{"formula": "CoGe3S8F48", "sg": "C2/m", "xc": "r2SCAN+rVV10", "volume per atom [Å3/atom]": 13.9}
{"formula": "CuGa2AsSe2", "sg": "Cm", "xc": "DFT (r2SCAN)", "net magnetic moment μ [μ_B/atom]": 0.00}
{"formula": "La2Pt6Si", "sg": "R-3m", "xc": "DFT (r2SCAN)", "net magnetic moment μ [μ_B/atom]": 0.00}
{"formula": "Ca2Pd2Ag", "sg": "Immm", "case": "(001) face", "xc": "DFT (r2SCAN)", "electron work function [eV]": 2.24}
{"formula": "Ca23MgHf4O32", "sg": "Cmmm", "xc": "r2SCAN0", "volume per atom [Å3/atom]": 14.2}
{"formula": "Sc4ZrN5", "sg": "I4/mmm", "xc": "DFT (r2SCAN)", "mass per unit volume [g/cc]": 4.93, "energy relative to competing phases [meV/atom]": 8, "E_coh [eV atom⁻¹]": 6.74, "density of states at the Fermi level [per eV per atom]": 0.13}
{"formula": "SrZrO3", "sg": "Pnma", "case": "(100) surface", "xc": "DFT (PBEsol)", "surface energy [J/m2]": 1.24}
{"formula": "Cr3Ir7", "sg": "C2/m", "case": "(001) face", "xc": "DFT (r2SCAN)", "surface energy [J/m2]": 3.08}
{"formula": "SrNdMgTaO6", "sg": "Pc", "xc": "hybrid DFT (HSE06)", "remark": "4f levels left out", "calculated band gap [eV]": 5.96}
{"formula": "MnNi4", "sg": "Cmmm", "xc": "r2SCAN, for its lowest face", "γ_s [J/m2]": 2.17, "Φ [eV]": 4.70}
{"formula": "MnRhGe", "sg": "Pnma", "xc": "r2SCAN, from the Fermi surface", "⟨ω_p⟩ [eV]": 3.08}
{"formula": "Sc5TiN4", "sg": "C2/m", "xc": "DFT (r2SCAN)", "formation energy per atom [eV atom⁻¹]": -1.67}
{"formula": "Zr4TaC4", "sg": "I4/m", "xc": "DFT (r2SCAN)", "shear modulus [GPa]": 128, "modulus of elasticity [GPa]": 318}
{"formula": "MgZn31O16S16", "sg": "C2", "xc": "r2SCANh", "formation energy per atom [eV atom⁻¹]": -1.31}
{"formula": "SrGaSn", "sg": "P6_3/mmc", "xc": "DFT (PBEsol)", "volume per atom [Å3/atom]": 27.4, "lab value": "volume = 27.91 Å³/atom (diffraction)"}
{"formula": "MnPd7P2", "sg": "I4/mmm", "xc": "DFT (r2SCAN)", "shear modulus [GPa]": 53, "modulus of elasticity [GPa]": 143}
{"formula": "Nd2BiN", "sg": "P4/nmm", "xc": "r2SCAN+rVV10", "volume per atom [Å3/atom]": 25.9}
{"formula": "PrAu2In", "sg": "Fm-3m", "xc": "DFT (r2SCAN)", "remark": "4f moments left out", "net magnetic moment μ [μ_B/atom]": 0.00}
{"formula": "CrSn15Te16", "sg": "Im-3m", "xc": "r2SCAN+rVV10", "formation energy per atom [eV atom⁻¹]": -0.27}
{"formula": "YNbN2", "sg": "P6_3/mmc", "case": "(10-12) face", "xc": "DFT (r2SCAN)", "electron work function [eV]": 3.48}
{"formula": "Cs3P2", "sg": "C2/c", "case": "(111) face", "xc": "r2SCAN+rVV10", "electron work function [eV]": 1.00}
{"formula": "SrGa2B2O7", "sg": "Cmcm", "case": "(110) face", "xc": "DFT (r2SCAN)", "remark": "with the H2O split", "adsorption energy of H2O at a cation site [eV]": -1.50}
{"formula": "Ti2MoHg", "sg": "P4/mmm", "xc": "DFT (r2SCAN)", "calculated band gap [eV]": 0.00}
{"formula": "HfZr4N4", "sg": "I4/m", "case": "(001) face", "xc": "RPBE", "RPBE adsorption energy of H [eV]": -0.48}
{"formula": "FeNbS3", "sg": "P2_1/m", "xc": "r2SCAN+rVV10", "shear modulus [GPa]": 25, "modulus of elasticity [GPa]": 61}
{"formula": "Bi3InTe4", "sg": "R-3m", "xc": "r2SCAN+rVV10", "net magnetic moment μ [μ_B/atom]": 0.00}
{"formula": "BeCAs2", "sg": "I-42d", "xc": "r2SCANh", "calculated E_g (direct) [eV]": 1.98, "mass per unit volume [g/cc]": 4.98}
{"formula": "TlBiSe2", "sg": "R-3m", "xc": "DFT (r2SCAN)", "mass per unit volume [g/cc]": 7.86, "energy relative to competing phases [meV/atom]": -49, "E_coh [eV atom⁻¹]": 2.86}
{"formula": "Ba2Cu2ThTe5", "sg": "C2/m", "xc": "r2SCAN+rVV10", "net magnetic moment μ [μ_B/atom]": 0.00}
{"formula": "L12 Cu3Al", "case": "(100) face", "xc": "DFT (r2SCAN)", "surface energy [J/m2]": 1.77}
{"formula": "Mo2AlGe3", "sg": "P3_212", "case": "(0001) face", "xc": "DFT (r2SCAN)", "surface energy [J/m2]": 1.88}
{"formula": "Cs2HfO3", "sg": "Cmcm", "case": "(311) surface", "xc": "r2SCAN+rVV10", "surface energy [J/m2]": 0.62}